When hexagonal close-packed Y is calculated with PBE, the V/N is 33 Å3/atom. As measured, Y (P63/mmc) has a volume of 33.01 Å³/atom (diffraction).

When NaOsO3 [Pnma] is calculated with r2SCANh, the formation enthalpy is -1.4 eV per atom.